Computed values

orthorhombic CsRb3P2Br10 (space group #25), at 1.5 GPa by r2SCAN+D3(BJ) → theoretical electronic band gap 2.35 eV
C4H5F2NO2 (space group P21/c), at 4.5 GPa by HSE06+D3(BJ) → atomic volume 7.7 Å³/atom [observed: C4H5F2NO2 (P21/c) at ambient pressure: volume = 9.49 Å³/atom (293 K, diffraction)]